First-principles data

GGA-PBEsol gives the Ni-Ag-Al compound NiAgAl [Cmcm, orthorhombic] a Debye temperature from elastic wave velocities of 314.9 K. r²SCAN gives Fe$_6$ZnGe (iron zinc germanide) [P4/mmm, tetragonal] (+1.6% (001) biaxial strain) a volume per atom of 12.1 Å³ per atom. HSE gives Cd4Hg2Se4TeS [Cm] a calculated bandgap of 0.70 eV. rVV10 predicts that RbTaOI4 [C2] has a heat of formation of -1.56 eV/atom. HSE gives AgZn$_2$GaS$_4$ (silver zinc gallium sulfide) [I-42m, tetragonal] a calculated bandgap of 2.69 eV. r2SCAN+D4 predicts that Fr6Se2IBr [P-6m2] has a m$_e$* of 0.31 m_0. TM predicts that ScY2AlN4 [P2/m] has a volume per atom of 12.3 Å³ per atom. DD-r2SCANH+SOC predicts that Rb2CaBrClI2 [Immm] has a calculated bandgap of 6.37 eV. HSE gives Tl$_2$BaCd$_2$O$_4$ (thallium barium cadmium oxide) [C2/m, monoclinic] a calculated bandgap of 1.80 eV. HSE gives Ge$_3$Se$_4$O$_2$ [P1, triclinic] a calculated minimum vertical band gap of 2.493 eV. GGA-PBEsol predicts that hexagonal YPdAl [P-62m] (remark: doubtful) has a length of lattice vector a of 7.069 Å and a c of 4.026 Å. In experiments on it, a = 7.22, c = 3.943 Å (300 K, X-ray powder diffraction). PET-OMAD-S (machine-learned potential) gives HgCd3Te4 [I-42m] a heat of formation of -0.32 eV/atom. OFR2 predicts that ReRhCoSi [F-43m] has a D(E) averaged from about 0.2 eV below to about 0.2 eV above E$_F$ of 1.587 states/eV per atom, an average electron speed at the Fermi level of 1.944 10⁵ m/s, an electron spin polarization in an energy window around E$_F$ of -32.25 % and a maximum local spin moment of 1.279 μ_B. optB86b-vdW gives FeCo$_2$PdN (iron cobalt palladium nitride) [P4/mmm, tetragonal] ([110], [001] shear strain component = +1.12%) a D(E) averaged from about 0.2 eV below to about 0.2 eV above E$_F$ of 0.947 states/eV per atom, an electron spin polarization in an energy window around E$_F$ of -60.79 %, a maximum local spin moment of 2.645 μ_B, an E$_{strain}$ of 0.350 meV atom⁻¹ and a shear stress of 0.909 GPa. GGA-PBEsol gives Li$_2$BaSe$_2$ (lithium barium selenide) [I4/mmm, tetragonal] a calculated minimum vertical band gap of 1.515 eV. PET-OMAD-S (machine-learned potential) gives MgGe2 [R-3m] (remark: without LO-TO splitting) a highest phonon wavenumber at q = 0 (without LO–TO splitting) of 239 cm⁻¹.